DFT results

Q: What does r2SCAN+SOC give for monoclinic Rh1 V1 (space group P2/m) (+1% biaxial strain in the (001) plane)?
A: The volume is 13.6 Å³ per atom.
When unstrained Rh1 V1 (P4/mmm) is measured, the volume is 13.58 Å³/atom (diffraction).

Q: What does PBEsol give for rhombohedral Bi2 Ca1 O6 Sn1 (space group R3) (-0.5% uniaxial strain along [11-20])?
A: The volume is 14.6 Å³ per atom.

Q: What does PET-OMAD-S (machine-learned potential) give for rhombohedral Al5 As2 Bi1 P2 (space group R3m) (-1% biaxial strain in the (0001) plane) (remark: without LO-TO splitting)?
A: The highest zone-center phonon is 437 cm⁻¹.

Q: What does HSE06 give for monoclinic Br1 Cs1 F2 (space group C2/m)?
A: The highest zone-centre vibration of the computed cell is 473.2 cm⁻¹.

Task: estimate the PBEsol result for orthorhombic Br2 Li5 N1 (space group Immm) (+3.38% shear strain between [010] and [100]) (remark: without LO-TO splitting).
Answer: highest zone-center phonon 660 cm⁻¹

Q: What does HSE06+BSE give for ScAlN2 (space group P3m1) (+1% biaxial strain in the (11-20) plane)?
A: The binding energy of the lowest direct exciton is 0.318 eV, the energy of the lowest bright exciton is 4.039 eV and the refractive index at 589 nm with excitons is 2.534.

Task: estimate the PET-OMAD-S (machine-learned potential) result for zincblende ZnO (-1.2% uniaxial strain along [001]).
Answer: lowest optical phonon at the zone centre (negative if imaginary) 376.6 cm⁻¹

Task: estimate the BEEF-vdW result for Al4NP2Bi (space group P-4m2).
Answer: density of states within about 0.2 eV of the Fermi level 0.160 states/eV per atom